Calculated properties

compound, space group, case, method, remark, result, measured
Ge2Te2SSe, Cm, -, HSE06+D3(BJ), -, cell volume per atom 29.7 Å^3/atom, -
In4AlP4Sb, Imm2, -, PET-OMAD-S (machine-learned potential), without LO-TO splitting, highest phonon wavenumber at q = 0 (without LO–TO splitting) 389 cm⁻¹, -
Ti3S3Se2Te, R3, +3.6% axial strain in the [0001] direction, r2SCAN+D3(BJ), -, cell volume per atom 22.2 Å^3/atom, -
Co3Al2Ge2, Immm, -1% biaxial strain in the (100) plane, r2SCAN, -, lowest q = 0 optical phonon frequency ν_opt (minus sign if imaginary) 120.1 cm⁻¹, -
Ba2CaF6, Immm, -, PBEsol, -, electron effective mass m* 0.51 mₑ, -
CsHO, Cmc21, -, PBEsol, -, static dielectric constant 12.6, -
SiO2, Ama2, -, PBEsol, without LO-TO splitting, highest phonon wavenumber at q = 0 (without LO–TO splitting) 1193 cm⁻¹, "SiO2 (rutile (stishovite), P42/mnm): highest zone-centre phonon = 967 cm⁻¹ (Raman scattering)"
gallium suboxide (Ga2O), P63mc, -, MACE-MPA-0 (machine-learned potential), -, heat of formation -0.87 eV atom⁻¹, Ga2O (phase not stated): formation enthalpy = -85 kcal/mol (298 K)
Cu2ZnSnSe2S2, Fmm2, 1 + 1 superlattice, optB88-vdW, -, calculated VBM–CBM gap 0.00 eV, -
Zr3Co6Al2In, Immm, -, r2SCAN, -, mass per unit volume 7.712 g/cc; mean NN distance 2.596 Å; length of lattice vector a 4.321 Å; unit cell dimension b 6.120 Å; length of lattice vector c 12.96 Å; average distance from Al to its 8 nearest neighbors 2.617 Å, -
HgCd3S2Te2, P3m1, -, Stillinger-Weber (force field), -, cell volume per atom 29.1 Å^3/atom, -
PdPt2Sb2, R-3m, +2% axial strain in the [1-100] direction, PET-OMat-S (machine-learned potential), -, lowest q = 0 optical phonon frequency ν_opt (minus sign if imaginary) 53.68 cm⁻¹, -